Simulation summary

MACE-MPA-0 (machine-learned potential) run on rhombohedral NbW4 (R-3m) finished: Voigt–Reuss–Hill shear modulus = 132.5 GPa, aggregate Young's modulus Y (VRH) = 352.2 GPa, elastic stiffness c11 = 512.6 GPa, elastic stiffness c12 = 249.9 GPa, elastic stiffness c13 = 268.6 GPa, elastic stiffness c33 = 489.8 GPa
vdW-DF-cx run on tetragonal CoCuAl2 (P4/mmm), (110) facet, 12.2 Å thick film finished: work function φ = 4.85 eV
r2SCAN run on MgO (Fm-3m), (110) surface, 6.0 Å film (remark: doubtful: it includes the strain energy of another functional's geometry) finished: specific surface energy = 2.45 J m-2; vs lab value: MgO (Fm-3m): mean surface energy 1.15 J/m² (surface enthalpy, heat of solution)
PBE run on orthorhombic AgCuS (Cmcm), (100) facet, 5.9 Å thick film finished: calculated bandgap = 1.69 eV; vs lab value: bulk AgCuS (room-temperature orthorhombic (beta), Cmc21): band gap 0.9 eV (optical diffuse reflectance)
r2SCAN run on TiMo3CN3 (P3m1), W substituting for Mo (site 1 of 3), 16.7% W finished: DOS within ~0.4 eV of E_F = 0.477 states/eV per atom
PBE run on orthorhombic TiVSi4 (F222) finished: lattice parameter a = 4.692 angstrom, lattice parameter b = 8.125 angstrom, unit-cell parameter c = 8.460 angstrom, volumetric mass density = 4.349 g/cm^3, mean nearest-neighbour (NN) spacing = 2.502 angstrom, minimum atomic pair distance r_min = 2.491 angstrom
PBEsol run on tetragonal Sr2GaSbO6 (P4/mbm), neutral Ga vacancy, 40 atoms per supercell finished: average outward relaxation of the first-neighbor shell around the defect = 0.109 angstrom, max. displacement of host atoms = 0.139 angstrom
r2SCAN run on SrGa2 (P6/mmm), neutral Ga vacancy, 24-atom cell finished: average outward relaxation of the first-neighbor shell around the defect = 0.082 angstrom, max. displacement of host atoms = 0.082 angstrom
PBEsol run on rhombohedral Cs3RbLi2In2Cl12 (R3m) finished: hole eff. mass (directional harmonic avg.) = 1.552 m_e, ΔE_mix vs. R-3m Cs2LiInCl6 and R-3m Rb2LiInCl6 = 0.510 meV atom⁻¹
r2SCAN run on tetragonal YB2C2 (P4/mbm), (101) facet, 5.8 Å thick film finished: work function φ = 3.42 eV
r2SCAN run on orthorhombic BaSrZrMnO6 (Pmmm) (remark: not the ground state) finished: largest local spin magnetic moment μ_spin = 2.542 Bohr magnetons
PBEsol run on monoclinic InScAl2O6 (Cm) (remark: doubtful: it relaxed to a cell whose proportions differ from the given one's by over 8%) finished: m_e* = 0.37 m_e
PBEsol run on monoclinic W2MoGe2Si4 (Cm), Al substituting for Si (next to 2 Ge, 3 Mo, 3 Si and 2 W), 1/12 substitution finished: energy of substitution = 0.20 eV
HSEsol run on InSb3Se3S3, isolated sheet finished: calculated bandgap = 1.15 eV
PBE run on L12 AuCu3 (Pm-3m), (111) facet, 4.3 Å thick film finished: work function φ = 4.62 eV
r2SCAN+D3(BJ) run on hexagonal TiMoS4 (P-6m2), P substituting for S (next to 3 Mo), 1/16 substitution finished: DOS within ~0.4 eV of E_F = 0.323 states/eV per atom
rSCAN run on trigonal BeZnO2 (P3m1), (11-20) facet, 5.9 Å thick film finished: CBM depth below vacuum = 3.44 eV
PBE run on Ga5P2As2Sb (Imm2), (100) surface, 4.0 Å film finished: CBM depth below vacuum = 3.81 eV
r2SCAN run on tetragonal BaFe2As2, (101) facet, 11.3 Å thick film (remark: doubtful: it includes the strain energy of another functional's geometry) finished: specific surface energy = 1.29 J m-2
PBEsol run on cubic LaIn3 (Pm-3m), (111) facet, 5.4 Å thick film finished: mean nearest-neighbour (NN) spacing = 3.035 angstrom, film thickness (nucleus to nucleus) = 2.736 angstrom, minimum atomic pair distance r_min = 2.988 angstrom
LDA run on monoclinic ZrTiSnSe6 (Cm), isolated sheet, 1 layer thick (remark: doubtful: the gap is so narrow that the bands may be crossed or inverted) finished: calculated direct band gap = 0.381 eV
LAK run on Al4Se3S (Cm), neutral S interstitial, 32-atom cell, from the pure elements (remark: doubtful: it includes the strain energy of another functional's geometry) finished: E_f = -0.85 eV
PBEsol run on cubic YB12 (Fm-3m), (001) facet, 11.2 Å thick film finished: calculated bandgap = 0.00 eV; vs lab value: bulk YB12 (Fm-3m): band gap 0 eV (a metal, no gap)
PET-OMat-S (machine-learned potential) run on Ni finished: mean atomic volume = 10.8 Å³/atom; vs lab value: volume 10.94 Å³/atom (293 K, diffraction)